Simulation summary

RbCuC2 in P4/mmm was studied in r²SCAN, where its volume equals 24.9 Å³ per atom. In experiments on it, the volume is 24.47 Å³/atom (diffraction). Within r²SCAN, KNaYb2Se4 in P-3m1 (2 + 2 superlattice) is found to have a volume of 26.5 Å³ per atom.